Computed values

V2O5 in C2/m; r²SCAN+rVV10; electron self-trapping energy 0.32 eV; depth of the self-trapped electron's level 0.84 eV
Ti3WO6(PO4)2 in P1; hybrid DFT (HSE06); theoretical band gap 3.5 eV
BaLa2NiO5 in P-421m, (001) surface; r²SCAN+U+rVV10; surface energy 0.3 J/m2
SrCuAl3 (100) in I4mm; DFT (r2SCAN); surface energy 1.1 J/m2
Co2GaGe2 in P-3m1, slab: large; DFT (r2SCAN) (remark: +2.98 eV on another face); adsorption energy of C by r2SCAN 3.25 eV
Si39C41 in Cm; hybrid DFT (HSE06); theoretical band gap 2.8 eV
ZrNbC2 (100) in I41/amd; DFT (r2SCAN); surface energy 1.5 J/m2
ordered Ba1.5Sr0.5C3 in P1; r²SCAN+rVV10; formation energy -0.1 eV/atom
ScHfCuAl3 in R-3m; DFT (r2SCAN); mean energy of a set of vacancies 1.94 eV
FeNi2 in P2/m; DFT (r2SCAN); net magnetic moment 1.4 μB/atom; vs measured: FeNi2 (alloy, Fm-3m): saturation moment per atom = 1.444 μB (2 K, SQUID)
Zr3BN in Cmcm; DFT (r2SCAN); density 6.60 g/cm³; energy above competing phases 74 meV/atom; cohesive energy 6.68 eV/atom; states at Fermi level 0.54 per eV per atom
GeS2 in P42/nmc; DFT (r2SCAN); electronic permittivity by r2SCAN 5.63
Tl16La7UCl40 in Cm; r²SCAN+rVV10; volume 28 Å³/atom
In17NbSb6S36 in Pm; HSEsol; theoretical band gap 0.8 eV
γ-Nb4N3 (100); the study of adsorption in BEEF-vdW (on RPBE's structures); spread of the adsorption energy of CO over BEEF-vdW's ensemble 0.33 eV
TaSiAs in P4/nmm; r²SCAN+rVV10; density 9.84 g/cm³; energy above competing phases -50 meV/atom; cohesive energy 5.98 eV/atom; states at Fermi level 0.24 per eV per atom